First-principles data

Crystal & Symmetry & System & experimental value & Theory & Remark & Result \\
\hline
stannite Cu2CdSnS4 & I-42m & at 3 GPa & - & PET-MAD-S 1.6 (machine-learned potential) & - & atomic volume 20.4 Å³ per atom \\
K$_{2}$RbIrH$_{6}$ & Fm$\bar{3}$m & - & - & r2SCAN+D3(BJ)-ATM & - & E$_{f}$ -0.47 eV per atom \\
rhombohedral molybdenum disulfide & - & sheared by +1.2% between the [1$\bar{1}$00] and [0001] axes & unstrained MoS2 (P63/mmc): highest zone-centre phonon = 470 cm⁻¹ (300 K, infrared reflectivity) & rVV10 & without LO-TO splitting & highest optical phonon frequency at Γ 441 cm^-1 \\
CsKSbH & P3m1 & - & - & BEEF-vdW & - & atomic volume 42.0 Å³ per atom \\